First-principles data

Ga3AlP2Sb2 in Cmm2, +1.5% uniaxial strain along [001]
functional: r2SCAN+rVV10
volume: 24.3 Å³/atom

NbMnRuIr in F-43m
functional: PET-OMat-S (machine-learned potential)
remark: without LO-TO splitting
top optical phonon: 214 cm-1

MgCdO2 in R3m, at 4 GPa
functional: LDA
remark: doubtful
static permittivity: 8.0

Li2YGaTe4 in I-4
functional: r2SCAN
volume: 33.7 Å³/atom

Li2CuPS4 in I-4
functional: HSEsol
volume: 18.2 Å³/atom

MgHf2Pt2 in Immm
functional: AM05
energy of formation: -0.76 eV/atom

Ta3NbC2N2 in Pmm2
functional: HSE06
density of states within about 0.2 eV of the Fermi level: 0.368 states/eV per atom

YLuNb2O8 in I-4
functional: PBEsol
hole mass (harmonic mean over directions): 1.922 m_e
highest zone-centre vibration of the computed cell: 784.2 cm⁻¹

Mg4Zn4S5Se3 in P3m1
functional: r2SCANh
calculated band gap: 2.89 eV

ScAgS2 in P-42_1m
functional: r2SCAN
hole mass (harmonic mean over directions): 0.600 m_e

Ta3V3CN2 in P3m1
functional: PET-OMAD-S (machine-learned potential)
energy of formation: -0.85 eV/atom

La2OS2 in Ibam
functional: r2SCAN
calculated smallest direct gap: 1.706 eV

In2AlN3 in P3m1, -3% biaxial strain in the (0001) plane
functional: PBEsol
volume: 13.2 Å³/atom

Na2BeGeSe2S2 in C2
functional: r2SCAN
mean distance from Se to its 2 nearest neighbours: 2.302 Å
mean distance from S to its 2 nearest neighbours: 2.173 Å

YRu2In2C in P4/mmm
functional: r2SCAN+SOC
density of states within about 0.2 eV of the Fermi level: 0.505 states/eV per atom

YScAg4 in C2/m, +0.5% biaxial strain in the (010) plane
functional: HSE06
calculated band gap: 0.00 eV

MgPb3SnTe5 in R3m
functional: mBEEF
energy of formation: -0.46 eV/atom

InSb in I4/m
functional: TM
density of states within about 0.2 eV of the Fermi level: 0.492 states/eV per atom

Ga4NPAs2 in Pm
functional: MACE-MPA-0 (machine-learned potential)
lowest optical phonon at the zone centre (negative if imaginary): 68.90 cm⁻¹

Rb2MgI4 in I4/mmm
functional: BLYP
remark: without LO-TO splitting
top optical phonon: 168 cm-1

Co2RhNi3Mg6 in Immm, +2% biaxial strain in the (001) plane
functional: PBEsol
density of states within about 0.4 eV of the Fermi level: 0.965 states/eV per atom
energy relative to the unstrained cell: 7.000 meV/atom
mean in-plane stress, positive in tension: 3.942 GPa

ScZn3GaO6 in R3m
functional: mBEEF
calculated smallest direct gap: 2.284 eV

BaCd2AgZn in Fmm2
functional: HISS
volume: 26.4 Å³/atom

Zr2Co in I4/mcm
functional: BEEF-vdW
energy of formation: -0.25 eV/atom
measured: formation enthalpy -79.19 kJ/mol (298 K, direct synthesis calorimetry)